{"formula": "Bi4 Cr1 Te7", "sg": "C2/m, #12", "xc": "DFT-PBEsol", "net moment [μB/atom]": 0.3}
{"formula": "Mn2CrTe6", "sg": "C2/m", "xc": "DFT-HSE06", "net moment [μB/atom]": 1.0}
{"formula": "L12 Fe3Ga", "case": "-2.25% uniaxial strain along [111], other dimensions held", "xc": "LDA (VWN)", "net moment [μB/atom]": 1.6}
{"formula": "MnBi2AlO6", "sg": "R3", "xc": "PBEsol+SOC", "net moment [μB/atom]": 0.4}
{"formula": "ErZr2Ga4", "sg": "I4/mmm", "xc": "DFT-r2SCAN", "net moment [μB/atom]": 0.5}
{"formula": "NbTaCo3Ir", "sg": "R3m", "xc": "HSE12", "remark": "doubtful: it relaxed to a cell whose proportions differ from the given one's by over 8%", "net moment [μB/atom]": 0.8}
{"formula": "Br4 Cl2 Cs2 Ir1", "sg": "I4/mmm, #139", "xc": "BLYP", "remark": "doubtful: the smearing may have much effect on the result", "net moment [μB/atom]": 0.1}
{"formula": "CoAg", "sg": "P4/nmm", "xc": "DFT-r2SCAN", "remark": "doubtful: it relaxed to a cell whose proportions differ from the given one's by over 8%", "net moment [μB/atom]": 0.9}
{"formula": "Cu7 Ni5", "sg": "P3m1, #156", "case": "-2.4% biaxial strain in the (0001) plane", "xc": "vdW-DF2", "net moment [μB/atom]": 0.1}
{"formula": "CsCrAs2S7", "sg": "C2", "xc": "PBEsol+SOC", "remark": "not the ground state", "net moment [μB/atom]": 0.3}
{"formula": "B2 Co1 Mn1", "sg": "Pmc2_1, #26", "experiment": "Co0.5Mn0.5B (alloy, Pnma): saturation moment per atom = 0.4245 μB (VSM)", "xc": "AM05", "net moment [μB/atom]": 0.5}
{"formula": "Au1 Co2 Sn2", "sg": "Pmma, #51", "xc": "mBEEF", "remark": "doubtful: the cells may be in different spin or electronic states, so their differences needn't come from the stated change", "net moment [μB/atom]": 0.2}
{"formula": "Ca2 Li1 O6 Ru1", "sg": "I4/m, #87", "xc": "PBEsol+SOC", "net moment [μB/atom]": 0.1}
{"formula": "Co5 Si3 U1", "sg": "P4/mmm, #123", "xc": "DFT-PBEsol", "remark": "doubtful", "net moment [μB/atom]": 0.6}
{"formula": "Mn1 Nb1 Ni2", "sg": "I4/mmm, #139", "xc": "r2SCAN+rVV10", "net moment [μB/atom]": 0.7}
{"formula": "CrRh3", "sg": "Pm-3m", "case": "+1% biaxial strain in the (001) plane", "xc": "DFT-PBEsol", "net moment [μB/atom]": 0.3}
{"formula": "F6 Mn2 Pb1", "sg": "P-31m, #162", "xc": "DSH", "net moment [μB/atom]": 1.1}
{"formula": "Co1 Ge1 Rh1 Ti1", "sg": "R3m, #160", "case": "+1.6% biaxial strain in the (0001) plane, other dimensions held", "xc": "DFT-HSE06", "net moment [μB/atom]": 0.0}
{"formula": "Cs2 I6 Na1 V1", "sg": "P-3m1, #164", "case": "+4.5% shear strain between [1-100] and [0001]", "xc": "WC", "net moment [μB/atom]": 0.2}
{"formula": "Ce2 Cu1 Mg4 Pt1", "sg": "Amm2, #38", "case": "+1.12% shear strain between [100] and [010]", "xc": "mBEEF", "net moment [μB/atom]": 0.3}
{"formula": "Co5Al", "sg": "P-62m", "case": "+2% biaxial strain in the (0001) plane", "xc": "DFT-r2SCAN", "net moment [μB/atom]": 1.4}
{"formula": "FeAu3F7", "sg": "Cmmm", "xc": "OFR2", "net moment [μB/atom]": 0.4}
{"formula": "Co5 Ti3", "sg": "Cmmm, #65", "xc": "BEEF-vdW", "net moment [μB/atom]": 0.1}
{"formula": "Hf2WTiO8", "sg": "C222", "xc": "DFT (LDA)", "net moment [μB/atom]": 0.1}